TaNb₃S₈ in P2/m by SevenNet-0 (machine-learned potential) -> shear modulus (Hill average) 22.53 GPa, Young's modulus (Hill average) 57.85 GPa, Poisson's ratio (Hill average) 0.284, longitudinal speed of sound in a polycrystal 3.968 km/s, transverse speed of sound in a polycrystal 2.179 km/s, elastic Debye temperature 262.6 K
InAuS3 in C2/c, -1.2% biaxial strain in the (100) plane by HSE06@PBE -> computed band gap 1.31 eV
BaEu3F4Cl4 in P4mm by PBE+U -> formation energy -3.57 eV per atom
CsRbCuInCl₆ in F4̄3m by PET-MAD-S 1.6 (machine-learned potential) -> formation energy -1.63 eV per atom
lead(II) selenide in Cmcm, at 2 GPa by HSE06@PBE (remark: doubtful: the k-points may have missed a band edge, or a crossing of bands) -> computed band gap 1.06 eV; vs measured: PbSe (Fm-3m) at ambient pressure: band gap = 0.28 eV (direct)
Rb₂CaH₄ in I4/mmm, -1% equibiaxial strain in (110) by DFT-PBEsol -> electron effective mass 0.75 electron masses
LiBiZr2O6 in P4/mmm by DFT-PBE -> density 5.839 g/cm³, mean distance to the nearest neighbour 2.223 Å, lattice constant a 4.109 Å, lattice constant c 8.325 Å, mean distance from the Zr site to its 6 nearest neighbours 2.076 Å
HfZrN₂ in P6̄m2 by DFT-PBE (remark: without LO-TO splitting) -> highest zone-center phonon 630 cm⁻¹
NbHf₂MoC₄ in Cmm2 by DFT-PBEsol -> density of states within about 0.2 eV of the Fermi level 0.699 states/eV per atom
NaScSn2O6 in C2/m by MACE-MPA-0 (machine-learned potential) -> bulk modulus 58 GPa
Li₂AgAu in Fm3̄m by DFT-PBEsol -> volume 14.8 Å³ per atom
SiTeH2 in P4/mmm by DFT-PBEsol -> lowest optical phonon at the zone centre (negative if imaginary) 43.16 cm⁻¹
Fe₂RhCo in Cmcm, +3% biaxial strain in (001), no Poisson relaxation by DFT-PBE (remark: doubtful) -> energy relative to the unstrained cell 27.96 meV/atom
WHfS2Te2 in P-6m2, -1% biaxial strain in the (0001) plane by rev-vdW-DF2 -> lattice constant a 3.491 Å, density 8.145 g/cm³, mean distance to the nearest neighbour 2.647 Å, shortest distance from Hf to its first shell of neighbours 2.556 Å, longest distance from Hf to its first shell of neighbours 2.556 Å, strain normal to the (0001) plane 0.795 %
Li₄TaBiNb₂O₁₂ in R3, uniaxial [0001] strain of +3% by DFT-PBEsol -> mean transverse strain -0.811 %
Cs2LiGaCl6 in P4/mmm by SevenNet-l3i5 (machine-learned potential) -> volume 28.9 Å³ per atom
MgZnSe₂ in R3m by DFT-PBEsol -> formation energy -0.92 eV per atom
ScRuCd₂ in Fm3̄m, in the ScRuGa₂ lattice by r²SCAN+SOC -> computed band gap 0.00 eV
α-CsCl in Pm-3m, +1.5% biaxial strain in the (001) plane by revPBE (remark: without LO-TO splitting) -> highest zone-center phonon 64 cm⁻¹; vs measured: CsCl (Pm-3m): highest zone-centre phonon = 101 cm⁻¹ (film, far-infrared transmission)
HfWO₄ in P2₁, uniaxial [100] strain of +3.6% by DFT (r2SCAN) -> energy relative to the unstrained cell 11.58 meV/atom, uniaxial stress, positive in tension 9.670 GPa
c-boron monophosphide by PBE+D3(BJ) -> shear modulus (Hill average) 168.9 GPa, Young's modulus (Hill average) 381.2 GPa, elastic constant C11 352.5 GPa, elastic constant C12 80.18 GPa, elastic constant C44 195.1 GPa; vs measured: shear modulus = 157 GPa (polycrystal, derived from nanoindentation modulus and X-ray bulk modulus), Young's modulus = 324 GPa, C11 = 315 GPa (zincblende), C12 = 100 GPa (293 K), C44 = 160 GPa (293 K)
NbAs in P63mc by WC -> volume 19.9 Å³ per atom; vs measured: NbAs (I41md): volume = 17.39 Å³/atom (diffraction)
NaHgVO₄ in Cmcm by DFT (r2SCAN) -> largest spin moment on one atom 0.000 μB
CSiO₄ in F4̄3m by DFT-PBEsol (remark: without LO-TO splitting) -> highest zone-center phonon 1304 cm⁻¹